compound	space group	system	method	remark	result	expt.
Al2Co	P4/mmm	-	SCAN+rVV10	-	theoretical bandgap energy 0.0 eV	-
MgV<sub>2</sub>Rh<sub>3</sub>	P4/mmm, #123	at the lattice parameters of MgTi<sub>2</sub>Rh<sub>3</sub>	optB88-vdW	-	mean density of states in a window of roughly ±0.2 eV centred on E<sub>F</sub> 1.236 states/eV per atom; electron spin polarization in an energy window around E<sub>F</sub> 52.43 %; maximum spin magnetic moment on a single atom 0.995 Bohr magnetons	-
NaLi<sub>2</sub>BiBr<sub>6</sub>	R3, #146	-	TASK	-	orientationally averaged effective hole mass (harmonic average) 2.196 m₀	-
ZrTi<sub>2</sub>Pd<sub>3</sub>Zn<sub>6</sub>	Imm2, #44	-	DFT (r2SCAN)	without LO-TO splitting	highest Γ-point phonon frequency 261 cm-1	-
η-manganese(II) nitride	-	-	DFT (PBEsol)	-	mean density of states in a window of roughly ±0.4 eV centred on E<sub>F</sub> 0.640 states/eV per atom; maximum spin magnetic moment on a single atom 2.446 Bohr magnetons	ordered moment = 3.4 μB (for Mn, 11 K, neutron powder diffraction)
cadmium cyanamide (CdCN<sub>2</sub>)	R-3m, #166	-1.5% biaxial strain parallel to (11-20)	DFT (PBEsol)	-	average volume per atom 13 Å³ per atom	unstrained CdCN2 (R-3m): volume = 13.10 Å³/atom (diffraction)
Fr<sub>2</sub>Ga<sub>2</sub>Bi<sub>2</sub>O	C2/m, #12	-	BEEF-vdW	-	lowest zone-center optical phonon frequency (negative if imaginary) 32.21 cm-1	-
MgCd<sub>3</sub>SeTe<sub>3</sub>	Pm, #6	-	DFT (PBEsol)	doubtful	⟨ε<sub>∞</sub>⟩ 7.843; n<sub>avg</sub> (long-wavelength limit, mean over directions) 2.800	-
Ta2CrMn2V	C2/m	-	PET-OMat-S (machine-learned potential)	-	bulk elastic modulus 213 GPa	-
NbPd<sub>2</sub>Al	P4/mmm, #123	-	DFT (r2SCAN)	without LO-TO splitting	highest Γ-point phonon frequency 312 cm-1	-
MgTl<sub>2</sub>S<sub>4</sub>	R-3m, #166	-	HSE06+D3(BJ)	without LO-TO splitting	highest Γ-point phonon frequency 390 cm-1	-
Pb2As2STe4	R3m	-	DFT (r2SCAN)	doubtful: it includes the strain energy of another functional's geometry	ΔH<sub>f</sub> -0.2 eV atom⁻¹	-
Sc2TiPd3	P2/m	-	hybrid DFT (HSE06)	-	theoretical bandgap energy 0.0 eV	-
orthorhombic LaYO3	Pnma	+2.4% biaxial strain in the (001) plane, other dimensions held	DFT (r2SCAN)	-	theoretical bandgap energy 4.9 eV	-
Li<sub>2</sub>SrS<sub>2</sub>	P-3m1, #164	-	DFT (r2SCAN)	-	conduction-band effective mass 0.65 m₀	-
CaHfV<sub>2</sub>O<sub>8</sub>	I-4m2, #119	-	DFT (r2SCAN)	-	conduction-band effective mass 1.00 m₀	-
W2V2CN3	Cmmm	on the lattice of Ti2V2CN3	DFT (r2SCAN)	-	mean density of states in a window of roughly ±0.2 eV centred on E<sub>F</sub> 0.671 states/eV per atom	-
CaZnAgSi<sub>2</sub>	I-4m2, #119	-	DFT (r2SCAN)	-	ρ × λ parallel to the c axis 20.51 10⁻¹⁶ Ω m²	-
InB<sub>2</sub>As<sub>2</sub>Sb	Imm2, #44	-	hybrid DFT (HSE06)	doubtful: it includes the strain energy of another functional's geometry	ΔH<sub>f</sub> 0.2 eV atom⁻¹	-
Li<sub>2</sub>CuNi<sub>5</sub>	I4/mmm, #139	-	DFT (PBEsol)	-	mean density of states in a window of roughly ±0.4 eV centred on E<sub>F</sub> 1.250 states/eV per atom; electron spin polarization in an energy window around E<sub>F</sub> -24.97 %; arithmetic mean of the Voigt and Reuss shear moduli 57.83 GPa; Young's modulus (Voigt–Reuss–Hill average) 152.9 GPa; maximum zone-centre phonon frequency ω<sub>max</sub> of the modelled cell 489.3 cm-1; maximum spin magnetic moment on a single atom 0.302 Bohr magnetons	-
K2PtS2	Immm	+2% biaxial strain in the (010) plane	PET-OMat-S (machine-learned potential)	-	average volume per atom 26 Å³ per atom	unstrained K2PtS2 (Immm): volume = 23.82 Å³/atom (diffraction)
HfNi2P2	I4/mmm	-	HSEsol	-	mean density of states in a window of roughly ±0.2 eV centred on E<sub>F</sub> 0.159 states/eV per atom; arithmetic mean of the Voigt and Reuss shear moduli 82.18 GPa; Young's modulus (Voigt–Reuss–Hill average) 219.0 GPa; C<sub>11</sub> 337.6 GPa; C<sub>12</sub> 105.6 GPa; C<sub>13</sub> 189.6 GPa	-
Ca<sub>2</sub>WSe<sub>5</sub>	C2, #5	-	DFT (r2SCAN)	-	ρ 4.552 g/cm³; avg. NN distance r<sub>NN</sub> 2.530 Å; a-axis lattice constant 12.51 Å; unit-cell edge length b 5.913 Å; c 8.146 Å; β (conventional cell) 127.1 deg	-
CsKCd<sub>2</sub>SPo<sub>2</sub>	Cm, #8	under biaxial strain of +3.6% in the (001) plane, other dimensions fixed	DFT (r2SCAN)	-	energy relative to the unstrained structure 11.83 meV/atom; avg. in-plane stress (+ = tension) 1.274 GPa	-